Task: estimate the HSE result for columbite-type ZnV2O6.
Answer: calculated lowest direct bandgap 3.55 eV
Experimentally, ZnV2O6 (C2/m) has a smallest direct gap of 2.6 eV (powder, diffuse reflectance).

Task: estimate the HSE result for ZnAlAsSe in Pmn2_1.
Answer: calculated lowest direct bandgap 2.42 eV, calculated Eg (with SOC) 2.35 eV, calculated density 4.44 g/cm³ and E_hull (compound itself excluded from the hull) 5 meV/atom